DFT results

When In substituting for Pd in PdAu in R-3m (under +0.8% of biaxial strain in the (0001) plane ({111} on the underlying cubic axes), 1 in 16) is calculated with PBEsol, the density of states within about 0.4 eV of the Fermi level is 0.555 states/eV per atom.
We ran PBEsol on InGa2P2As in Cm, No. 8 and found that its lowest optical phonon at the zone centre (negative if imaginary) is 70.05 cm⁻¹.
When the (110) surface of β1-NiZn in P4/mmm, No. 123 (film thickness 5.7 Å) is calculated with r²SCAN, the density of states within about 0.2 eV of the Fermi level is 0.495 states/eV per atom.
We ran LDA on a slab model of the (001) surface of TiSi2 (titanium disilicide) (slab thickness of about 8 Å) and found that its work function is 4.0 eV.
When monoclinic AlGaO3 is calculated with PET-MAD-S 1.6+D3(BJ) (machine-learned potential), the volume is 9 Å³ per atom.
When HfWN2 in P-6m2, No. 187 is calculated with LDA, the lattice constant a is 2.900 Å, the lattice constant c is 5.802 Å, the density is 15.34 g/cm³, the mean distance to the nearest neighbour is 2.175 Å and the mean distance from N to its 6 nearest neighbours is 2.217 Å.
We ran MACE-MPA-0+D3(BJ) (machine-learned potential) on the (100) surface of KLaTiO4 in P4/nmm, No. 129 (film thickness 7.6 Å) and found that its surface energy is 1.1 J/m².
When the (11-20) surface of WC-type molybdenum monocarbide (film thickness 4.3 Å) is calculated with PBEsol, the density of states within about 0.2 eV of the Fermi level is 0.633 states/eV per atom.
When a neutral Se vacancy (site 1 of 4) in NbW2MoSe8 in Pmm2 (24-atom cell, from the pure elements) is calculated with PBE (remark: doubtful: it includes the strain energy of another functional's geometry), the formation energy is 2.9 eV.
Experiment gives GaP (F-43m) a surface energy of 1.5 J/m² (single crystal, (110) face, indentation bend fracture). When the (0001) surface of GaP (gallium(III) phosphide) in R-3m, No. 166 (film thickness 6.3 Å) is calculated with PET-OMat-S (machine-learned potential), the surface energy is 0.7 J/m².
We ran PBEsol on the (100) surface of RbLiS in P4/nmm, No. 129 (film thickness 8.7 Å) and found that its surface energy is 0.4 J/m².
When Mn substituting for Ga (site 2 of 3) in InGa3N4 in P3m1 (16.7% Mn) is calculated with PBEsol (remark: doubtful), the change in volume per atom is -0.221 %.
We ran HSE06@PBE on a two-dimensional crystal of ordered InTe0.5Se0.5 (remark: doubtful) and found that its electron affinity is 4.0 eV.
We ran optB88-vdW on Li9P2N in R-3m and found that its mean electron effective mass is 0.37 electron masses.
We ran HSE06@PBE on a two-dimensional crystal of ordered Sb2Se1.5Te1.5 in Pm, No. 6 (1-layer slab) (remark: doubtful) and found that its ionization potential is 4.8 eV.
In the lab, bulk SiO2 (P42/mnm) shows an optical gap of 8.75 eV (single crystal, 290 K, optical absorption threshold). When the (110) surface of SiO2 in I-4 (18.8 Å film) is calculated with PBE+D3, the calculated smallest direct gap is 3.922 eV.
We ran r²SCAN on the (010) surface of FeB-type YNi (film thickness 8.1 Å) and found that its density of states within about 0.2 eV of the Fermi level is 0.685 states/eV per atom.
We ran PBE on a two-dimensional crystal of MoW2S6 and found that its calculated widest gap near the Fermi level is 1.651 eV and its calculated gap between filled and empty levels is 1.651 eV.
We ran LDA on the (010) surface of P2Te3 in Pnma (5.8 Å film) and found that its ionization potential is 5.0 eV.
We ran PBE+D3(BJ) on a two-dimensional crystal of InTe (indium monotelluride) in R3m, No. 160 (1-layer slab) and found that its mean distance to the nearest neighbour is 2.825 Å, its height between the outermost atoms is 5.606 Å and its lattice constant a is 4.312 Å.
When a neutral Li-on-W antisite in Li2ZrWO6 in R3 (40-atom cell) is calculated with PBE, the net spin moment of the cell is 5 μB and the largest spin moment on one atom is 0.747 μB.
We ran PBE on φ-AgIn2 and found that its formation energy is 0.0 eV per atom.
We ran PBEsol on Sc4CdPb in P-6m2, No. 187 and found that its lattice constant a is 5.007 Å, its lattice constant c is 6.184 Å, its density is 6.177 g/cm³, its mean distance to the nearest neighbour is 2.951 Å and its shortest distance between two atoms is 2.891 Å.
We ran rSCAN on a Te_P center in zinc-blende aluminium phosphide in F-43m, No. 216 (on 1 of 16 sublattice sites) (remark: doubtful: it includes the strain energy of another functional's geometry) and found that its substitution energy is 1.7 eV.